{"compound": "bismuth tellurium chloride", "space_group": "P63mc", "method": "HSE06", "computed band gap E_g [eV]": 2.1, "observed": "band gap 0.7 eV (polar hexagonal layered, optical spectroscopy)"}
{"compound": "cesium triiodogermanate", "space_group": "R3m", "method": "optB86b-vdW", "unit-cell parameter a [Å]": 8.334, "cell length c [Å]": 10.442, "observed": "a = 8.358, c = 10.61 Å (293 K, diffraction)"}
{"compound": "Bi2ZnB2O7", "space_group": "Pba2", "method": "r²SCAN", "heat of formation [eV/atom]": -1.9}
{"compound": "LuCd4O(BO3)3", "space_group": "Cm", "method": "rev-vdW-DF2", "heat of formation [eV/atom]": -2.1}
{"compound": "cubic CsSnCl3", "space_group": "Pm-3m", "method": "optB88-vdW", "unit-cell parameter a [Å]": 5.561, "observed": "a = 5.589 Å (powder XRD)"}
{"compound": "CeRh3", "space_group": "Pm-3m", "method": "LDA", "cell volume per atom [Å^3/atom]": 16, "observed": "volume 16.28 Å³/atom (diffraction)"}
{"compound": "α-anhydrous beryllium sulfate", "method": "r2SCAN+rVV10", "heat of formation [eV/atom]": -2.0, "observed": "formation enthalpy -288.05 kcal/mol (α, 298 K)"}
{"compound": "zircon-type neodymium orthovanadate", "method": "r2SCAN+D3", "remark": "without LO-TO splitting", "ω_max(Γ) [cm-1]": 905, "observed": "highest zone-centre phonon 871 cm⁻¹ (zircon, single crystal, 298 K, A1g, highest Raman-active mode)"}
{"compound": "wurtzite GaN", "space_group": "P63mc", "method": "r2SCAN+D3", "remark": "the highest polar mode's", "ω_TO(Γ) [cm-1]": 561, "observed": "zone-centre TO phonon 555 cm⁻¹ (wurtzite, E1, Raman spectroscopy)"}
{"compound": "Sr2CaWO6", "space_group": "P21/c", "method": "MS2", "unit-cell parameter a [Å]": 5.752, "unit-cell edge length b [Å]": 5.879, "cell length c [Å]": 10.015, "β angle [deg]": 125.22, "observed": "a = 5.77, b = 5.854 Å (powder X-ray diffraction, on the paper's own axes)"}
{"compound": "trinickel diborate", "space_group": "Pnnm", "method": "PBE", "ε_s": 10}
{"compound": "PbF2", "space_group": "Fm-3m", "method": "PBE+D3", "high-frequency dielectric constant": 3.31, "observed": "electronic permittivity 2.9 (fluorite, approximate value)"}
{"compound": "Be2SiO4", "space_group": "R-3", "system": "on the r2SCAN+rVV10 structure", "method": "r²SCAN", "remark": "of the electrons alone, at long wavelengths", "n": 1.66, "birefringence δ": 0.0144, "observed": "refractive index 1.654 (phenacite, at 589 nm, single listed index), size of the birefringence 0.016 (phenakite, single crystal, at 589 nm)"}
{"compound": "Cs5P5Se12", "space_group": "P-4", "method": "r2SCAN+D4", "unit-cell parameter a [Å]": 14.006, "cell length c [Å]": 7.569, "observed": "a = 13.968, c = 7.546 Å (292 K, diffraction)"}
{"compound": "cubic Laves phase NbCr2", "method": "r2SCAN+D4", "heat of formation [eV/atom]": 0.1, "observed": "formation enthalpy -8.701 kJ/mol (drop solution calorimetry)"}
{"compound": "Na2Ti3O7", "space_group": "P21/m", "method": "r2SCAN0", "remark": "the highest polar mode's", "ω_TO(Γ) [cm-1]": 957}
{"compound": "LBO (LBO)", "space_group": "Pna21", "method": "PBE0", "computed band gap E_g [eV]": 9.1, "observed": "band gap 7.78 eV (298 K, direct)"}
{"compound": "ZnS2", "space_group": "Pa-3", "system": "on the r2SCAN structure", "method": "G₀W₀@HSE06", "computed band gap E_g [eV]": 3.0, "observed": "band gap 2.7 eV"}
{"compound": "monoclinic chromous sulfide", "method": "LDA", "heat of formation [eV/atom]": -0.6, "observed": "formation enthalpy -155.65 kJ/mol (monoclinic, 298 K)"}
{"compound": "pentasilver orthoperiodate", "space_group": "R-3c", "method": "B3LYP", "computed direct gap E_g^dir [eV]": 1.49, "observed": "band gap 1.4 eV (optical)"}
{"compound": "PbFeO(BO3)", "space_group": "Pnma", "method": "LAK", "Fe spin moment [μB]": 3.91}
{"compound": "chalcopyrite zinc tin diphosphide", "space_group": "I-42d", "method": "SCAN", "polycrystalline shear modulus G [GPa]": 43.8, "Young's modulus of a randomly oriented polycrystal [GPa]": 110, "Poisson coefficient ν in the isotropic approximation": 0.254, "single-crystal elastic constant C11 [GPa]": 113, "single-crystal elastic constant C12 [GPa]": 54.4, "single-crystal elastic constant C13 [GPa]": 54.4}
{"compound": "CdSiO3", "space_group": "P21/c", "method": "LAK", "cell volume per atom [Å^3/atom]": 13, "observed": "volume 12.62 Å³/atom (293 K, diffraction)"}
{"compound": "EuTiO3", "space_group": "Pm-3m", "method": "rVV10", "computed band gap E_g [eV]": 0.0}